Simulation summary

SevenNet-l3i5 (machine-learned potential) predicts that CuAlSnS$_4$ (space group I-4, no. 82) has a lowest optical phonon at the zone centre (negative if imaginary) of 79.74 cm⁻¹.
SevenNet-l3i5 (machine-learned potential) gives PtNi (space group R-3m, no. 166) ((11-20) in-plane biaxial strain of -0.5%) a lowest optical phonon at the zone centre (negative if imaginary) of 138.2 cm⁻¹.
r2SCAN+D3(BJ) gives CsRb$_2$TaPo$_4$ (space group I-42m, no. 121) a lowest optical phonon at the zone centre (negative if imaginary) of 27.22 cm⁻¹, a mean electronic relative permittivity of 5.168 and a long-wavelength refractive index (mean over directions) of 2.273.
DFT (r2SCAN) predicts that Sr4Mn4Sn3Ge (space group I4mm) (remark: not the ground state) has a lowest optical phonon at the zone centre (negative if imaginary) of 50.09 cm⁻¹.
DFT (r2SCAN) predicts that WFe$_2$Ni (space group P4/mmm, no. 123) (external pressure of 2.5 GPa) has a lowest optical phonon at the zone centre (negative if imaginary) of 161.1 cm⁻¹.
DFT (r2SCAN) gives CuIn$_3$P$_2$S$_2$ (space group P-4m2, no. 115) (remark: doubtful) a lowest optical phonon at the zone centre (negative if imaginary) of 55.06 cm⁻¹.
DFT (PBEsol) gives LaCuSb (space group P-6m2, no. 187) (in the LaPtSb lattice) a lowest optical phonon at the zone centre (negative if imaginary) of 52.62 cm⁻¹.
hybrid DFT (HSE06) predicts that Hg3HfTi2N6 (space group C2/m) has a lowest optical phonon at the zone centre (negative if imaginary) of 42.66 cm⁻¹.
Measurements on GaS (P63/mmc) find a thermal conductivity of 10 W/(m K) (single crystal, in the basal plane, 295 K, steady-state heat flow). PET-OMat-S+D3(BJ) (machine-learned potential) predicts that β-gallium(II) sulfide has a lowest optical phonon at the zone centre (negative if imaginary) of 26.02 cm⁻¹, a mean lattice thermal conductivity at 300 K of 21.41 W/(m K), a lattice thermal conductivity across the c axis at 300 K of 31.10 W/(m K), a lattice thermal conductivity along the c axis at 300 K of 2.015 W/(m K) and a mean lattice thermal conductivity at 300 K with a single isotope of each element of 22.75 W/(m K).
PET-MAD-S 1.6+D3(BJ) (machine-learned potential) predicts that Cd$_4$MgTe$_5$ (space group R3m, no. 160) has a lowest optical phonon at the zone centre (negative if imaginary) of 19.05 cm⁻¹, a mean lattice thermal conductivity at 300 K of 3.837 W/(m K), a lattice thermal conductivity across the c axis at 300 K of 4.043 W/(m K) and a mean lattice thermal conductivity at 300 K with a single isotope of each element of 3.905 W/(m K).
SevenNet-l3i5 (machine-learned potential) predicts that MgCuF$_4$ (space group P2$_1$/c, no. 14) has a lowest optical phonon at the zone centre (negative if imaginary) of 71.83 cm⁻¹.
DFT (PBEsol) gives SrCu$_2$SiS$_4$ (space group I-42m, no. 121) ((001) in-plane biaxial strain of +1.2%) a lowest optical phonon at the zone centre (negative if imaginary) of 54.03 cm⁻¹.
DFT (PBEsol) predicts that V$_2$BC (space group Amm2, no. 38) has a lowest optical phonon at the zone centre (negative if imaginary) of 273.4 cm⁻¹.
DFT (PBEsol) gives wurtzite zinc(II) selenide (space group P6$_3$mc, no. 186) (ε_[11-20] = -0.5%, uniaxial) a lowest optical phonon at the zone centre (negative if imaginary) of 54.74 cm⁻¹.
DFT (PBEsol) gives V$_3$Ag (space group Cmmm, no. 65) a lowest optical phonon at the zone centre (negative if imaginary) of 35.54 cm⁻¹, an electron-phonon coupling constant λ of 0.852 and an electrons' mean free path at 300 K of 2.744 nm.
DFT (PBEsol) predicts that GeSb$_2$Se$_2$Te$_2$ (space group R-3m, no. 166) ((10-10) in-plane biaxial strain of +1%) has a lowest optical phonon at the zone centre (negative if imaginary) of 25.77 cm⁻¹.
r2SCAN+D3(BJ) predicts that ethanedinitrile (C$_2$N$_2$) (space group Pbca, no. 61) (external pressure of 3 GPa) has a lowest optical phonon at the zone centre (negative if imaginary) of 72.13 cm⁻¹.
DFT (r2SCAN) gives Na$_2$LiInBr$_2$Cl$_4$ (space group P1, no. 1) (ε_[100] = +0.8%, uniaxial) a lowest optical phonon at the zone centre (negative if imaginary) of 50.74 cm⁻¹, a mean electronic relative permittivity of 2.724 and a long-wavelength refractive index (mean over directions) of 1.650.
DFT (PBEsol) gives Zr2FeLiO6 (space group R3) a lowest optical phonon at the zone centre (negative if imaginary) of 156.9 cm⁻¹.
DFT (PBEsol) gives Zr$_3$CuZn$_2$ (space group P4/mmm, no. 123) a lowest optical phonon at the zone centre (negative if imaginary) of 93.86 cm⁻¹.
DFT (r2SCAN) gives chalcopyrite zinc silicon nitride (under biaxial strain of +3% in the (110) plane, other dimensions fixed) a lowest optical phonon at the zone centre (negative if imaginary) of 168.5 cm⁻¹.
Measurements on WS2 (P63/mmc) find a thermal conductivity of 53 W/(m K) (bilayer), a thermal conductivity of 124 W/(m K) (in the basal plane, 295 K) and a thermal conductivity of 2.9 W/(m K) (along c, 295 K, frequency-domain thermoreflectance). rev-vdW-DF2 predicts that 2H-WS2 (space group P63/mmc) has a lowest optical phonon at the zone centre (negative if imaginary) of 26.08 cm⁻¹, a mean lattice thermal conductivity at 300 K of 118.1 W/(m K), a lattice thermal conductivity across the c axis at 300 K of 175.7 W/(m K) and a lattice thermal conductivity along the c axis at 300 K of 3.017 W/(m K).
DFT (PBEsol) predicts that gamma′-tetranickel nitride ((001) in-plane biaxial strain of -1.2%) has a lowest optical phonon at the zone centre (negative if imaginary) of 67.44 cm⁻¹.
hybrid DFT (HSE06) gives Ti$_3$C (space group R-3c, no. 167) (in the Ti$_3$O lattice) a lowest optical phonon at the zone centre (negative if imaginary) of -159.9 cm⁻¹.
SevenNet-l3i5 (machine-learned potential) gives Rb3O4F (space group I4/mmm) a lowest optical phonon at the zone centre (negative if imaginary) of 40.66 cm⁻¹.
hybrid DFT (HSE06) predicts that Mg2SbN (space group R-3m) (on the lattice of Mg2BiN) has a lowest optical phonon at the zone centre (negative if imaginary) of 42.33 cm⁻¹.
hybrid DFT (HSE06) predicts that Rb$_3$K$_3$OS$_2$ (space group Fmm2, no. 42) has a lowest optical phonon at the zone centre (negative if imaginary) of -51.51 cm⁻¹.
vdW-DF-cx predicts that CaAg$_2$In (space group P4/mmm, no. 123) has a lowest optical phonon at the zone centre (negative if imaginary) of 49.71 cm⁻¹.
rVV10 predicts that MoN$_2$F$_4$ (space group P-1, no. 2) has a lowest optical phonon at the zone centre (negative if imaginary) of 28.24 cm⁻¹.
hybrid DFT (HSE06) gives MgCd$_4$Se$_5$ (space group R3m, no. 160) (under biaxial strain of +2.4% in the (0001) plane, other dimensions fixed) a lowest optical phonon at the zone centre (negative if imaginary) of 27.40 cm⁻¹.
DFT (r2SCAN) gives lithium hexafluorostannate (Li$_2$SnF$_6$) (space group P-31m, no. 162) a lowest optical phonon at the zone centre (negative if imaginary) of 175.3 cm⁻¹, a mean electronic relative permittivity of 2.171, a long-wavelength refractive index (mean over directions) of 1.474 and a birefringence (extraordinary less ordinary index) of 0.003.
DFT (r2SCAN) predicts that LaRhP (space group I4$_1$md, no. 109) (ε_[110] = -2.4%, uniaxial) has a lowest optical phonon at the zone centre (negative if imaginary) of 83.91 cm⁻¹.